LDA run on tetragonal ScIn₃Te₄ (I4̄2m), (1 0 0) surface, slab thickness = 8.3 Å finished: calculated smallest direct gap = 0.749 eV
r²SCAN run on orthorhombic HPbOBr (Pnma), (1 0 0) surface, slab thickness = 7.3 Å finished: calculated smallest direct gap = 3.598 eV
GGA-PBE run on rutile TiO₂ (P4₂/mnm), (1 0 0) surface, slab thickness = 11.5 Å finished: calculated smallest direct gap = 2.021 eV; vs measured: bulk TiO2 (rutile, P42/mnm): smallest direct gap 3.2 eV
HSEsol run on Al3NPAs (P3m1), (11-20) surface, 5.5 Å film finished: calculated smallest direct gap = 1.430 eV
LDA run on trigonal In₂AlSb₃ (P3m1) (remark: doubtful: the gap is so narrow that the bands may be crossed or inverted) finished: calculated smallest direct gap = 0.106 eV
HSE06@PBE run on wurtzite BN, (101̄0) surface, slab thickness = 19.9 Å finished: calculated smallest direct gap = 6.229 eV; vs measured: BN (hexagonal (layered), P63/mmc): smallest direct gap 6.42 eV (film, 300 K, photocurrent excitation spectroscopy)
HSE06@PBE run on orthorhombic ZrGeO₄ (Cmmm), (0 1 0) surface, slab thickness = 10.0 Å finished: calculated smallest direct gap = 2.654 eV
GGA-PBE run on InP, (110) surface slab, thickness of about 8 Å, with substitution of the outermost P by N finished: calculated smallest direct gap = 0.278 eV
HSE06@PBE run on tetragonal Ge (P4₃2₁2), (0 0 1) surface, slab thickness 5.3 Å, H-passivated finished: calculated smallest direct gap = 2.736 eV
HSE06@PBE run on alpha-GeSe (Pnma), sheet, 3 layers finished: calculated smallest direct gap = 1.350 eV; vs measured: GeSe (Pnma): smallest direct gap 1.52 eV (nanostructure, 4 layers, diffuse reflectance)
HSE06@PBE run on rock salt ZnO, (0 0 1) surface, slab thickness = 8.5 Å finished: calculated smallest direct gap = 3.751 eV; vs measured: bulk ZnO (P63mc): band gap 3.4 eV (298 K)
r²SCAN+rVV10 run on HfNBr (Pmmn) finished: calculated smallest direct gap = 2.514 eV
HSE run on monoclinic Sc₃In₂GaN₆ (C2/m) finished: calculated smallest direct gap = 1.487 eV
HSE03 run on trigonal MgZnO₂ (P3m1), (112̄0) surface, slab thickness = 8.2 Å finished: calculated smallest direct gap = 3.371 eV; vs measured: MgZnO2 (alloy, P63mc): band gap 4.5 eV (film)
LDA run on low cristobalite (SiO₂), (0 0 1) surface, slab thickness = 7.1 Å finished: calculated smallest direct gap = 3.491 eV; vs measured: bulk SiO2 (P42/mnm): optical gap 8.75 eV (single crystal, 290 K, optical absorption threshold)
HSEsol run on LiGaTe₂, (112̄0) surface slab, ~11 Å thick, indexed on the ordered crystal's axes, outermost Te replaced by Se finished: calculated smallest direct gap = 1.428 eV
HSE06@PBE run on K4ZnP2 (R-3m), (11-20) surface, 5.7 Å film finished: calculated smallest direct gap = 1.118 eV
HSE06@PBE run on trigonal CdZnSSe (P3m1), (112̄0) surface, slab thickness = 4.1 Å finished: calculated smallest direct gap = 3.435 eV; vs measured: Cd0.5Zn0.5S0.5Se0.5 (wurtzite, P63mc): band gap 2.43 eV (film, 300 K, optical transmission)
rev-vdW-DF2 run on MgGeP2 (I-42d), (110) surface, 6.1 Å film finished: calculated smallest direct gap = 0.620 eV; vs measured: bulk MgGeP2 (sphalerite, F-43m): band gap 2.0 eV
HSE06@PBE run on monoclinic Sn₂STe (Cm), (0 1 0) surface, slab thickness = 8.5 Å finished: calculated smallest direct gap = 1.165 eV
GGA-PBEsol run on monoclinic Cu₂InAlO₄ (C2/m), (0 1 0) surface, slab thickness = 7.6 Å finished: calculated smallest direct gap = 0.292 eV
HSE06@PBE run on In₂GaAs₃, (112̄0) surface slab, approximately 11 Å thick, {110} in cubic notation, with phosphorus replacing the outermost arsenic finished: calculated smallest direct gap = 1.170 eV
GGA-PBEsol run on FeSe2 (Pa-3), (001) surface, 8.6 Å film (remark: doubtful) finished: calculated smallest direct gap = 0.361 eV
HSE06@PBE run on monoclinic SnSSe (Pm), isolated sheet, layer count 2 finished: calculated smallest direct gap = 1.567 eV